[MACE-MPA-0 (machine-learned potential)] NiPt5Cu4Ga2 [C2/m, #12]: B0 = 179 GPa
[HSE06 hybrid DFT] NbCu2 [I4/mmm, #139]: B0 = 151 GPa
[GGA-PBEsol] AlSiO3 [P-31m]: B0 = 157 GPa
[DFT-LDA] NiAs-type magnesium selenide: B0 = 69 GPa; vs lab value: MgSe (Fm-3m): bulk modulus 62.8 GPa (powder, energy-dispersive X-ray diffraction under pressure)